Calculated properties

Cd6S3TeSe2 [P31m, No. 157] was studied in DFT (LDA), where its theoretical band gap equals 0.2 eV.

Within PBE+D3(BJ), a 2D form of BiSbTe3 is found to have a theoretical band gap of 0.8 eV.

Within r2SCAN+rVV10, the tungsten molybdenum silicide W2MoSi6 [C222, No. 21] is found to have a theoretical band gap of 0.0 eV.

The (010) facet of monoclinic sodium hydroxide (8.4 Å thick film) was studied in DFT-PBEsol, where its theoretical band gap equals 2.7 eV.

The (100) facet of rutile tin dioxide (4.8 Å thick film) was studied in HSE06@PBE, where its theoretical band gap equals 3.3 eV. When bulk SnO2 (rutile, P42/mnm) is measured, the band gap is 3.62 eV (298 K).

Within DFT (LDA), PbSiO3 [Cm] (remark: doubtful: the gap is so narrow that the bands may be crossed or inverted) is found to have a theoretical band gap of 0.0 eV.

Within DFT-PBEsol, Mg2SnZnO4 [Cmmm] is found to have a theoretical band gap of 0.0 eV.

A thin (111)-oriented layer of In (indium) (approximately 9 Å thick) was studied in revPBE, where its theoretical band gap equals 0.0 eV.

The (11-20) facet of ZnCdSeTe [R3m, No. 160] (4.3 Å thick film) was studied in HSE06@PBE, where its theoretical band gap equals 2.9 eV.

Within GW (G0W0@PBE), AlSb (aluminum antimonide) [F-43m, No. 216] is found to have a theoretical band gap of 1.6 eV. As measured, it has a band gap of 1.58 eV (zincblende, 300 K).

The (100) facet of Ga5As4Sb [Imm2, No. 44] (8.1 Å thick film) was studied in DFT-PBEsol, where its theoretical band gap equals 0.9 eV.

Within WC, the (100) surface of β-Ga2O3 [C2/m] (6.1 Å film) is found to have a theoretical band gap of 1.9 eV. Experimentally, bulk Ga2O3 (β, C2/m) has an optical gap of 4.7 eV (single crystal, (100) face, UV transmission).

Within DFT-PBEsol, the (100) facet of strontium palladium germanide SrPd2Ge2 [I4/mmm, No. 139] (6.6 Å thick film) is found to have a theoretical band gap of 0.0 eV. In experiments on bulk SrPd2Ge2 (ThCr2Si2 type, I4/mmm), the band gap is 0 eV (a metal, no gap).

Within DFT-r2SCAN, Hf5N5S2 [C2/m, No. 12] is found to have a theoretical band gap of 0.0 eV.

Al2NP [R3m] was studied in TPSS, where its theoretical band gap equals 0.0 eV.

Within DFT-HSE06, the indium gallium nitride InGaN2 [Cm, No. 8] is found to have a theoretical band gap of 1.7 eV. When In0.5Ga0.5N (alloy, wurtzite, P63mc) is measured, the band gap is 1.75 eV (film, 295 K, optical absorption).